Computed values

## AcAuPb (space group F-43m)
r2SCAN results
ΔEf: -0.83 eV atom⁻¹

## ScTlS2 (space group P3m1, trigonal)
r2SCAN+rVV10 results
ΔEf: -1.52 eV atom⁻¹

## As2Se (space group Cmcm, orthorhombic)
r2SCAN+D4 results
ΔEf: -0.01 eV atom⁻¹

## YCaSi2 (space group Pmmn, orthorhombic)
r2SCAN results
ΔEf: -0.75 eV atom⁻¹

## CdI2-type germanium disulfide
r2SCAN+rVV10 results
ΔEf: -0.29 eV atom⁻¹
expt.: GeS2 (P21/c): formation enthalpy -125 kJ/mol (at 298 K, by fluorine bomb calorimetry)

## Cs5ScThAs4O16 (space group P3m1, trigonal)
r2SCAN results
ΔEf: -2.20 eV atom⁻¹

## GaTl3S3 (space group P2_1/c, monoclinic)
optB86b-vdW results
ΔEf: -0.52 eV atom⁻¹

## Th3CsAs4 (space group R-3m, rhombohedral)
r2SCAN results
ΔEf: -1.38 eV atom⁻¹

## BiAc2I2 (space group R3m, rhombohedral)
optB86b-vdW results
ΔEf: -1.21 eV atom⁻¹

## LiKO (space group P4/nmm, tetragonal)
HSE06+D3 results
ΔEf: -1.63 eV atom⁻¹

## Pt3CaO4 (space group Pm-3n, cubic)
r2SCAN+rVV10 results
ΔEf: -1.27 eV atom⁻¹

## thallium(I) arsenate (Tl3AsO4) (space group P6_3, hexagonal)
r2SCAN results
ΔEf: -1.19 eV atom⁻¹